First-principles data

As measured, unstrained Si3N4 (amorphous) has a band gap of 5.0 eV (stoichiometric). Within r²SCAN, β-trisilicon tetranitride [P6_3/m, No. 176] (uniaxial strain ∥ [1-100]: +2.4%) is found to have a computed bandgap of 5.09 eV. Within GFN1-xTB (tight binding), Mo6PbSe4S4 [P-1] (+1% biaxial strain in the (001) plane) is found to have a computed bandgap of 0.00 eV. In experiments on Fe3Ge (P63/mmc), the volume is 12.21 Å³/atom (diffraction). D019 Fe3Ge was studied in GGA-PBEsol, where its V/N equals 11.6 Å^3/atom. Within GGA-PBEsol, Ag2ZnSnS4 [I-42m] (+5.4% shear strain between [110] and [001]) is found to have a strain energy of 4.602 meV atom⁻¹ and a shear stress τ of 1.210 GPa. orthorhombic ordered Ga2Sn0.5Si0.5O5 [Amm2, No. 38] (using the Al4SnSiO10 cell parameters) was studied in SevenNet-0+D3(BJ) (machine-learned potential), where its lowest ω_opt(Γ) (< 0 if imaginary) equals -61.28 cm^-1. TaNbW2O8 [Cmm2] (+2% biaxial strain in the (010) plane) was studied in r²SCAN, where its lattice parameter a equals 7.110 Å and its c-axis length equals 5.803 Å. orthorhombic In2VPO8 [Amm2, No. 38] ((001) biaxial strain, ε = +3.6%) was studied in r²SCAN, where its lattice parameter a equals 6.988 Å, its lattice parameter b equals 5.746 Å, its c-axis length equals 7.994 Å, its ρ equals 4.548 g/cm³, its average nearest-neighbor distance equals 1.702 Å and its minimum first-shell coordination distance d_min of In equals 2.069 Å. Pt3Pd5Si8 [Cm] was studied in LDA (remark: doubtful: it includes the strain energy of another functional's geometry), where its formation energy per atom equals -0.66 eV/atom. orthorhombic ordered Hf0.25Zr0.75O2 [Pmm2, No. 25] (uniaxial strain ∥ [010]: +1%) was studied in GGA-PBEsol, where its longest Hf bond length in the first coordination shell equals 2.070 Å and its average transverse strain equals -0.326 %. trigonal ordered SnS1.5Se0.5 [P3m1, No. 156] (+1% (0001) biaxial strain, out-of-plane dimension fixed) was studied in PET-MAD-S 1.6+D3(BJ) (machine-learned potential), where its strain energy equals 2.400 meV atom⁻¹ and its average in-plane stress (σxx + σyy)/2 (tensile > 0) equals 1.579 GPa. As measured, YVO4 (I41/amd) has a volume of 13.28 Å³/atom (diffraction). wakefieldite (yttrium vanadate) was studied in GGA-PBEsol, where its V/N equals 13.1 Å^3/atom. Within vdW-DF-cx, Nb2WCN2 [Cm] is found to have a density of states N(E) averaged over approximately EF ± 0.4 eV of 0.135 states/eV per atom. Within MACE-MPA-0 (machine-learned potential), rhombohedral ordered Ta0.5Nb0.5Co2 [R-3m, No. 166] ((0001) biaxial strain, ε = +1.5%) is found to have a V/N of 13.0 Å^3/atom. Within PET-OMat-S (machine-learned potential), trigonal In4Al2N3Sb3 [P3m1, No. 156] is found to have a polycrystalline shear modulus in the Voigt-Reuss-Hill approximation of 11.56 GPa, a VRH Young's modulus of 32.38 GPa, a c11 of 62.58 GPa, a c12 of 39.08 GPa, a c13 of 57.92 GPa and a c33 of 101.9 GPa. HfW2Ti5C8 [C2/m] (+1.12% shear strain between [010] and [001]) was studied in GGA-PBE, where its density of states N(E) averaged over approximately EF ± 0.4 eV equals 0.277 states/eV per atom, its strain energy equals 0.847 meV atom⁻¹ and its shear stress τ equals 2.296 GPa. Within GW (G₀W₀@PBE), marcasite FeS2 [Pnnm] (remark: doubtful: differences from other cells or methods may come from unequal k-meshes, smearings or other settings) is found to have a computed bandgap of 0.65 eV. Within LDA, trigonal Ba2SiVS6 [P-3m1, No. 164] (using the Ba2TiVS6 cell parameters) is found to have a total magnetic moment per atom of 0.10 μB/atom. trigonal ordered Cd0.25Hg0.25Zn0.5S [P3m1, No. 156] (at 2 GPa) was studied in GGA-PBE, where its hole conductivity effective mass (directional harmonic mean) equals 0.326 m0. AlB5N5P [P3m1] was studied in r2SCAN+rVV10, where its formation energy per atom equals -0.57 eV/atom. Within r²SCAN, rhombohedral Co-Ag-Cu compound CoAg2Cu2 [R3m, No. 160] ((0001) biaxial strain, ε = +1.5%) is found to have a density of states N(E) averaged over approximately EF ± 0.2 eV of 0.464 states/eV per atom, a spin polarisation of the electronic states near the Fermi level of -42.53 %, a highest spin moment of any atom of 2.057 μB and an average in-plane stress (σxx + σyy)/2 (tensile > 0) of 3.463 GPa. dicesium tin hexaiodide double perovskite ((110) biaxial strain, ε = -1%) was studied in PBE+D3, where its computed bandgap equals 0.21 eV. Within GFN1-xTB (tight binding), rhombohedral ordered Ge0.25Si0.75 [R3m, No. 160] ((0001) biaxial strain, ε = +1.5%) is found to have a strain energy of 5.210 meV atom⁻¹ and an average in-plane stress (σxx + σyy)/2 (tensile > 0) of 2.402 GPa. rhombohedral ordered In0.4Al0.6Sb [R3m, No. 160] was studied in GGA-PBEsol, where its lattice parameter a equals 4.459 Å, its c-axis length equals 54.63 Å, its ρ equals 4.869 g/cm³ and its average nearest-neighbor distance equals 2.696 Å. smithsonite (zinc(II) carbonate) was studied in LDA, where its hole conductivity effective mass (directional harmonic mean) equals 1.656 m0. rhombohedral ordered CdGe0.5Si0.5O3 [R3, No. 146] (uniaxial strain ∥ [0001]: +2.4%) was studied in HSE06, where its computed min. direct gap equals 3.703 eV. Within PET-OMat-S (machine-learned potential), monoclinic Ag-Ni-Sn compound Ag2NiSn [Pm, No. 6] ((001) biaxial strain, ε = +1.5%) is found to have a V/N of 17.5 Å^3/atom. Within r2SCAN+rVV10, rhombohedral ordered Ge0.5Si0.5CrSe3 [R3, No. 146] is found to have a formation energy per atom of -0.62 eV/atom. Within PW91, cubic platinum monosilicide [P2_13, No. 198] is found to have a density of states N(E) averaged over approximately EF ± 0.2 eV of 0.255 states/eV per atom. Within MACE-MPA-0 (machine-learned potential), C14 Be2Cr ((10-10) biaxial strain, ε = -2.4%) is found to have a strain energy of 11.01 meV atom⁻¹ and an average in-plane stress (σxx + σyy)/2 (tensile > 0) of -8.446 GPa. Within PW91, a two-dimensional structure of zirconium titanium tin sulfide (ZrTi2SnS8) is found to have a computed bandgap of 0.30 eV. rhombohedral ordered NaTa0.5Nb0.5O3 [R-3, No. 148] was studied in r²SCAN (remark: doubtful: it includes the strain energy of another functional's geometry), where its formation energy per atom equals -2.86 eV/atom. Within PBE+D3(BJ), orthorhombic lithium carbide (LiC) [Immm, No. 71] (+4.5% (001) biaxial strain, out-of-plane dimension fixed) is found to have a lowest ω_opt(Γ) (< 0 if imaginary) of 279.7 cm^-1.